formula, space group, case, method, remark, result, measured
L12 Pt3Fe, -, -, PET-OMat-S (machine-learned potential), not the ground state, atomic volume 14.9 Å³/atom, volume = 14.42 Å³/atom (diffraction)
ScIn2N3, Cmc21, "(100) face, thickness t = 5.3 Å", DFT (PBE), -, conduction band minimum below the vacuum level 4.33 eV, -
β-MoGe2, I4/mmm, -, PET-OMAD-S (machine-learned potential), -, atomic volume 14.8 Å³/atom, MoGe2 (Pnma): volume = 15.65 Å³/atom (diffraction)
rock-salt LiCl, Fm-3m, "(110) face, thickness t = 7.2 Å", HSE06+D3(BJ), -, ionization potential 7.76 eV, -
PbGe3O8, Immm, "neutral Ge vacancy (site 2 of 2), cell size N_atoms = 24", DFT (PBEsol), -, net spin magnetization integrated over the cell 4 μB, -
In2GaAl3As6, C2/m, "neutral In vacancy, cell size N_atoms = 36", DFT (LDA), -, average DOS within approximately ±0.4 eV of the Fermi level 0.408 states/eV per atom, -
TiVO4, I-4m2, -, PET-OMat-S (machine-learned potential), without LO-TO splitting, ω_max(Γ) 597 cm-1, -
ordered NbW0.5Mo0.5O4, Pmmm, "As at the O position (next to 1 Nb and 2 W), 12.5% As-doped", DFT (PBEsol), -, unit-cell parameter a 2.798 Å; lattice constant b 6.876 Å; c-axis lattice parameter 8.208 Å; average distance from the dopant site to its 3 nearest neighbors 2.558 Å; relative change in volume per atom 16.47 %, -
β-MgCl2, P-3m1, "isolated sheet, 1-layer", r2SCAN+rVV10, -, theoretical band gap 6.98 eV, bulk MgCl2 (R-3m): band gap = 9.2 eV
ordered Ga1.5Al0.5AsN, Pm, -, PET-OMAD-S (machine-learned potential), -, formation energy -0.38 eV/atom, -
alpha-quartz GeO2, P3221, "(0001) surface, 7.7 Å film", HSE06@PBE, -, ionization potential 9.63 eV, -
Si6Ge5Sn, P1, "neutral Si vacancy (site 3 of 6), 24 atoms per supercell, pure elements as reference", rSCAN, doubtful: it includes the strain energy of another functional's geometry, formation enthalpy 2.05 eV, -